DFT results

crystal; symmetry; method; calculated band-gap energy [eV]; measured
selenospinel CuRh2Se4; -; r2SCAN meta-GGA; 0.00; band gap 0 eV (spinel, a metal, no gap)
Y3RuO7; C2221; r2SCAN meta-GGA; 1.09; -
Mg2HgZnS4; I-42m; r2SCAN meta-GGA; 2.18; -
Sr2ZnIrO6; I4/m; r2SCAN meta-GGA; 0.61; -
LaCoRuO6; P312; r2SCAN+U; 0.00; -
lacunar spinel GeV4S8; -; r2SCAN meta-GGA; 0.14; band gap 0.3 eV (single crystal, dc resistivity)
ScNi4Au; F-43m; r2SCAN meta-GGA; 0.00; -
Pb2LuAl3O8; Pn-3m; r2SCAN meta-GGA; 3.34; -
AuTe2I; Pmma; r2SCAN+rVV10; 0.00; -
elpasolite Rb2NaYF6; -; r2SCAN meta-GGA; 7.60; -
NaSbF6; Fm-3m; r2SCAN meta-GGA; 6.26; -
Hg2Sb2O7 pyrochlore; -; r2SCAN meta-GGA; 0.53; -
CuSnIrS4; Imma; r2SCAN meta-GGA; 0.92; -
GeO; Pbcm; r2SCAN+rVV10; 2.50; -
SrV10O15; Cmce; r2SCAN+U; 0.84; -
TlSbF6; R-3m; r2SCAN meta-GGA; 4.92; -
MnThSe3; Cmcm; r2SCAN meta-GGA; 0.99; -
W2MoTe4Se2; P3m1; r2SCAN+rVV10; 0.48; -
Ba3Mo2O9; R-3c; r2SCAN meta-GGA; 3.13; -